formula	space group	case	functional	remark	result	experiment
Ti2MoRu	Fm-3m	-	LAK	-	cell volume per atom 15.7 Å³ per atom	-
NbCoSn half-Heusler	-	-	HSE06	-	calculated bandgap energy 1.46 eV	-
Fe2Zn2Ge	P-3m1	-	PET-OMat-S (machine-learned potential)	without LO-TO splitting	highest optical phonon frequency at Γ 279 cm^-1	-
FePt<sub>2</sub>Ni	P4/mmm	+1% isotropic strain within the (001) plane	r2SCAN	-	out-of-plane strain normal to (001) -1.157 %	-
Zn<sub>3</sub>AgCu<sub>2</sub>	P4/mmm	-	r2SCAN+SOC	-	density of states N(E) averaged over approximately E<sub>F</sub> ± 0.2 eV 0.237 states/eV per atom	-
ordered LaIn<sub>0.5</sub>Ga<sub>1.5</sub>Al<sub>2</sub>	Amm2	under uniaxial strain of +0.8% in the [001] direction	r2SCAN	-	cell parameter a 6.165 Å; unit-cell parameter b 6.146 Å; length of lattice vector c 11.27 Å; crystallographic density D<sub>x</sub> 5.522 g/cm3; mean NN distance 2.745 Å; shortest In–neighbor distance in the first coordination shell 2.687 Å	-
orthorhombic NiGe	-	under uniaxial strain of +2% in the [001] direction	LDA	-	cell volume per atom 12.9 Å³ per atom	unstrained NiGe (Pnma): volume = 13.40 Å³/atom (diffraction)
ordered Cd<sub>0.25</sub>Hg<sub>0.5</sub>Zn<sub>0.25</sub>Te	P-4m2	-	LDA	-	formation energy -0.26 eV atom⁻¹	-
AgNCO	Cmcm	-	LDA	doubtful: it relaxed to a cell whose proportions differ from the given one's by over 8%	lowest optical phonon frequency at Γ (imaginary shown as negative) 19.11 cm^-1	-
InPO<sub>4</sub>	I4<sub>1</sub>/amd	-	PBEsol	-	isotropic shear modulus μ (Hill approximation) 60.54 GPa; VRH Young's modulus 159.8 GPa; elastic stiffness coefficient c<sub>11</sub> 231.6 GPa; elastic stiffness coefficient c<sub>12</sub> 39.44 GPa; elastic stiffness coefficient c<sub>13</sub> 126.8 GPa	-
ZnIn<sub>3</sub>PTe<sub>4</sub>	P1	-	PET-MAD-S 1.6 (machine-learned potential)	-	formation energy -0.49 eV atom⁻¹	-
CsIrS2	R3m	-	r2SCAN0	-	calculated bandgap energy 3.35 eV	-
Pb<sub>3</sub>HgS<sub>2</sub>Se<sub>2</sub>	R3m	-	PBEsol	doubtful	electron band mass 0.21 m_e	-
Ba<sub>2</sub>SrCd<sub>2</sub>	P-3m1	-	LDA	-	calculated bandgap energy 0.00 eV	-
ordered Ga<sub>0.5</sub>Al<sub>0.5</sub>As<sub>0.75</sub>Sb<sub>0.25</sub>	C2	-	r2SCAN+rVV10	-	formation energy -0.42 eV atom⁻¹	-
SnBiTe<sub>3</sub>	R-3	-	PET-OMat-S+D3(BJ) (machine-learned potential)	-	formation energy -0.16 eV atom⁻¹	-